Computed values

sX-LDA run on wurtzite cadmium(II) telluride, -0.5% uniaxial strain along [0001] (remark: without LO-TO splitting) finished: highest optical phonon frequency at Γ = 150 1/cm [experiment: unstrained CdTe (F-43m): highest zone-centre phonon 141 cm⁻¹ (Raman scattering)]
DFT-PBEsol run on rock-salt gallium(II) telluride [Fm3̄m, No. 225], +6.75% shear strain between [001] and [110] (remark: without LO-TO splitting) finished: highest optical phonon frequency at Γ = 97 1/cm [experiment: unstrained GaTe (monoclinic layered, C2/m): highest zone-centre phonon 283 cm⁻¹ (single crystal, 300 K, micro-Raman)]
DFT-PBEsol run on La₂Br₄ICl [Amm2, No. 38] (remark: without LO-TO splitting) finished: highest optical phonon frequency at Γ = 216 1/cm
DFT-HSE06 run on Mg₂Y₃Li [P4/mmm, No. 123] (remark: without LO-TO splitting) finished: highest optical phonon frequency at Γ = 314 1/cm
MACE-MPA-0 (machine-learned potential) run on CdZnGe₂Bi₄ [I4̄, No. 82], -1.5% biaxial strain in the (001) plane (remark: without LO-TO splitting) finished: highest optical phonon frequency at Γ = 169 1/cm
MACE-MPA-0 (machine-learned potential) run on Hf₃TiCN₃ [P4/mmm, No. 123] (remark: without LO-TO splitting) finished: highest optical phonon frequency at Γ = 594 1/cm
PET-OMAD-S (machine-learned potential) run on TaWGe₂Si₂ [Cmmm, No. 65] (remark: without LO-TO splitting) finished: highest optical phonon frequency at Γ = 351 1/cm
DFT-HSE06 run on AuCuCoSn [P3m1, No. 156] (remark: without LO-TO splitting) finished: highest optical phonon frequency at Γ = 263 1/cm
DFT-HSE06 run on TaNi₅ [F4̄3m, No. 216] (remark: without LO-TO splitting) finished: highest optical phonon frequency at Γ = 457 1/cm
DFT-HSE06 run on BaCuSn₃ [I4mm, No. 107], -1% biaxial strain in the (100) plane (remark: without LO-TO splitting) finished: highest optical phonon frequency at Γ = 167 1/cm
DFT-r2SCAN run on Ga₂Al₃As₅ [Imm2, No. 44] (remark: without LO-TO splitting) finished: highest optical phonon frequency at Γ = 370 1/cm
r2SCAN+rVV10 run on SnZnSe₂ [P6₃mc, No. 186] (remark: without LO-TO splitting) finished: highest optical phonon frequency at Γ = 249 1/cm
PET-OMat-S (machine-learned potential) run on RuPt2 [Immm] (remark: without LO-TO splitting) finished: highest optical phonon frequency at Γ = 160 1/cm
rVV10 run on In₃GaSe₂S₂ [R3m, No. 160], at 6 GPa (remark: without LO-TO splitting) finished: highest optical phonon frequency at Γ = 302 1/cm
DFT-PBEsol run on AgHgInS₃ [Cm, No. 8] (remark: without LO-TO splitting) finished: highest optical phonon frequency at Γ = 320 1/cm
DFT-PBEsol run on Ta₂Au [P4/nmm, No. 129] (remark: without LO-TO splitting) finished: highest optical phonon frequency at Γ = 184 1/cm
PET-OMat-S (machine-learned potential) run on ZnTi₂Mo [P4/mmm, No. 123] (remark: without LO-TO splitting) finished: highest optical phonon frequency at Γ = 270 1/cm
DFT-r2SCAN run on Cd₂MgS₂Te [P3m1, No. 156] (remark: without LO-TO splitting) finished: highest optical phonon frequency at Γ = 303 1/cm
DFT-r2SCAN run on KAg2SbSe4 [I-42m], -0.5% biaxial strain in the (100) plane (remark: without LO-TO splitting) finished: highest optical phonon frequency at Γ = 249 1/cm
DFT-r2SCAN run on AgNa₂BiBr₆ [R3, No. 146] (remark: without LO-TO splitting) finished: highest optical phonon frequency at Γ = 160 1/cm
PET-OMat-S (machine-learned potential) run on monoclinic copper germanium sulphide (remark: without LO-TO splitting) finished: highest optical phonon frequency at Γ = 374 1/cm
r2SCAN+D3(BJ) run on CsHO [Cmc2₁, No. 36], +3% biaxial strain in the (001) plane (remark: without LO-TO splitting) finished: highest optical phonon frequency at Γ = 3622 1/cm
SevenNet-0 (machine-learned potential) run on A15 V₃Ir, -3% uniaxial strain along [001] (remark: without LO-TO splitting) finished: highest optical phonon frequency at Γ = 217 1/cm
DFT-PBEsol run on Al₅NP₄ [I4̄, No. 82] (remark: without LO-TO splitting) finished: highest optical phonon frequency at Γ = 587 1/cm